Computed values

We ran DFT (r2SCAN) on the (110) surface plane of Ti-Ta-Ir compound Ti$_2$TaIr (No. 123) (8.7 Å slab) and found that its surface formation energy is 2.3 J/m².
When the (100) surface plane of lanthanum palladium zinc germanide (LaPdZnGe$_2$) (No. 119) (6.3 Å slab) is calculated with MS-PBEl (remark: doubtful: it includes the strain energy of another functional's geometry), the surface formation energy is 1.2 J/m².
We ran DFT (r2SCAN) on the point defect Zn$_\text{Pd}$ (next to 2 Mo and 10 Pd) in Mo-Pd compound MoPd$_7$ (No. 69) (sublattice concentration 1/28) and found that its density of states within about 0.4 eV of the Fermi energy is 0.886 states/eV per atom.
When stannite InZn$_2$CuS$_4$(100) (No. 121) (8.1 Å slab) is calculated with HISS, the computed direct band gap is 2.808 eV.
When the (001) surface plane of barium tin telluride (Ba$_2$SnTe$_3$) (No. 15) (18.1 Å slab) is calculated with hybrid DFT (HSE06), the computed direct band gap is 2.134 eV.
When the point defect Al$_\text{Zn}$ in Mg-Au-Zn compound Mg$_3$AuZn$_2$ (No. 123) (sublattice concentration 1/8) is calculated with DFT (r2SCAN), the density of states within about 0.4 eV of the Fermi energy is 0.274 states/eV per atom.
When the (101) surface of Zr4Ag (I4/mmm) (9.4 Å film) is calculated with DFT (r2SCAN), the computed band gap is 0.0 eV.
We ran BEEF-vdW on a neutral Ca-on-Y antisite in CaYPt2 (P4/mmm) (32-atom cell) and found that its density of states within about 0.4 eV of the Fermi energy is 0.411 states/eV per atom.
We ran DFT (LDA) on the (100) surface plane of Sc-Zr-In compound Sc$_2$ZrIn (No. 119) (6.5 Å slab) and found that its workfunction is 3.1 eV.
When the (11-20) surface of BaPtZn (P63/mmc) (6.6 Å film) is calculated with r2SCAN+SOC (remark: doubtful: it includes the strain energy of another functional's geometry), the surface formation energy is 0.8 J/m².
When a (100) film of SrLa4Pt4 (about 10 Å thick (on the ordered crystal's own axes), with Y for the outermost La) is calculated with HISS, the density of states within about 0.2 eV of the Fermi energy is 0.556 states/eV per atom.
When the (10$\bar{1}$0) surface plane of scandium molybdenum arsenide (Sc$_6$MoAs$_2$) (No. 189) (12.6 Å slab) is calculated with WC, the density of states within about 0.2 eV of the Fermi energy is 0.821 states/eV per atom.
We ran HISS on the point defect V$_\text{Sn}^{0}$ (3-fold site) in potassium sodium tin chloride (KNaSn$_2$Cl$_6$) (No. 146) (30 atoms/cell) and found that its computed widest gap in the density of states around E$_F$ is 2.847 eV and its computed energy gap between occupied and unoccupied states is 2.847 eV.
When yttrium cobalt zinc germanide (Y$_2$Co$_3$ZnGe$_4$) (No. 115) is calculated with PBEsol+DMFT, the largest paramagnetic-state d-shell local moment at long times is 0.669 μ_B and the max. d-shell μ$_{inst}$ is 1.536 μ_B.
We ran r2SCAN+D3(BJ) on Sb$_2$SeTe$_2$ (No. 2) and found that its average volume per atom is 31 Å^3/atom. As measured, Sb2SeTe2 (R-3m) has a volume of 30.32 Å³/atom (302 K, diffraction).
When Sc3Zr3MnBiSb (P-6) is calculated with DFT (PBEsol) (remark: doubtful: it relaxed to a cell whose proportions differ from the given one's by over 8%), the total magnetic moment per atom is 0.1 μB/atom.